DFT results

Calculations on Na2BeGeCl6 in R3 with r2SCAN yield a calculated band gap of 4.61 eV.

Calculations on a (001) film of TiPd2 (about 9 Å thick, with Pt for the outermost Pd) with HSE06 yield a density of states within about 0.2 eV of the Fermi level of 0.919 states/eV per atom.

With HISS, we obtain for Nb4V2C3(10-10) surface in P31m (18.2 Å film) a calculated band gap of 0.00 eV.

With LDA, we obtain for a film with its surfaces parallel to the (10-10) planes of ZrAuIn (about 12 Å thick (on the ordered crystal's own axes), with Ag for the outermost Au) a work function of 4.13 eV.

Calculations on Sr replacing La in m-lanthanum niobate (1 in 4) with r2SCAN yield a net spin moment of the cell of 1 μB and a largest spin moment on one atom of 0.078 μB.

With HSE06, we obtain for Nb2VAu(110) surface in P4/mmm (4.6 Å film) (remark: doubtful: it includes the strain energy of another functional's geometry) a surface energy of 1.87 J/m².

With LDA, we obtain for Mg2Ga2Al3(100) surface in C2/m (9.4 Å film) (remark: doubtful: it includes the strain energy of another functional's geometry) a surface energy of 0.79 J/m².

Calculations on WMn2Si in Cmmm with HSE06 yield a calculated band gap of 0.00 eV.

In the lab, MoO2 (P42/mnm) shows a volume of 11.02 Å³/atom (diffraction). Calculations on rutile molybdenum dioxide in P42/mnm with PET-MAD-S 1.6 (machine-learned potential) yield a volume of 10.9 Å³ per atom.

Calculations on CaYS2 in C2/m with SG4 yield a density of states within about 0.4 eV of the Fermi level of 0.331 states/eV per atom.

With TASK, we obtain for a nanosheet of Bi2SSeI2 in Pm (2 layers) a calculated smallest direct gap of 2.824 eV.

Calculations on Cl substituting for N (site 1 of 2) in Hf4CN2 in I-4m2 (1 in 10) with r2SCAN yield a density of states within about 0.4 eV of the Fermi level of 0.448 states/eV per atom.